Calculated properties

LaTa₃O₉ (space group Pnma) / HSE06 / calculated direct band gap: 4.34 eV / calculated SOC-corrected band gap: 4.31 eV [experiment: LaTa3O9 (perovskite): band gap 3.87 eV]
KMgBi (space group P4/nmm) / HSE06 / calculated direct band gap: 1.00 eV / calculated SOC-corrected band gap: 0.39 eV [experiment: band gap 0.02 eV (single crystal, 5.2 K, scanning tunnelling spectroscopy)]